| formula | space group | case | method | remark | result | experimental value |
|---|---|---|---|---|---|---|
| Li2S | Fm-3m | at 4 GPa | DFT (PBEsol) | - | atomic volume 14 Å³/atom | Li2S (Fm-3m) at ambient pressure: volume = 15.62 Å³/atom (diffraction) |
| Hg2SSe | R3m | - | DFT-LDA | doubtful | atomic volume 26 Å³/atom | - |
| TiVO4 | I-4m2 | relaxed from F222 | DFT (PBE) | - | ρ_calc 3.984 g cm⁻³; average nearest-neighbour interatomic distance 1.927 Å; a 3.767 Å; unit-cell parameter c 9.567 Å; minimum nearest-neighbour distance for V 1.919 Å | - |
| InScN2 | P-4m2 | +1% biaxial strain in the (001) plane, other dimensions held | DFT (PBEsol) | without LO-TO splitting | maximum zone-center phonon frequency (no LO-TO splitting) 571 cm⁻¹ | - |
| SnSi3O8 | Immm | - | MACE-MPA-0+D3(BJ) (machine-learned potential) | without LO-TO splitting | maximum zone-center phonon frequency (no LO-TO splitting) 933 cm⁻¹ | - |
| Al3InN4 | Pm-3m | - | AM05 | - | computed direct band gap 3.493 eV | - |
| Mo3S5Te | - | freestanding sheet, under an in-plane biaxial strain of +1% | HSE06@PBE | - | computed bandgap 2.1 eV | - |
| Ga4PBi2Sb | I-42m | - | DFT (PBEsol) | - | atomic volume 28 Å³/atom | - |
| InBN2 | P-62m | - | rev-vdW-DF2 | - | atomic volume 13 Å³/atom | - |
| BaPbZr2O6 | P4mm | - | MACE-MPA-0 (machine-learned potential) | - | atomic volume 15 Å³/atom | - |
| Hf3S4Se2 | - | freestanding sheet, under an in-plane biaxial strain of +1.5% | GLLB-SC | - | hole effective mass (harmonic mean over directions) 0.276 mₑ | - |
| Cs4SnS4 | P-43m | under uniaxial strain of +1.5% in the [110] direction | DFT (PBE) | - | computed bandgap 2.2 eV | - |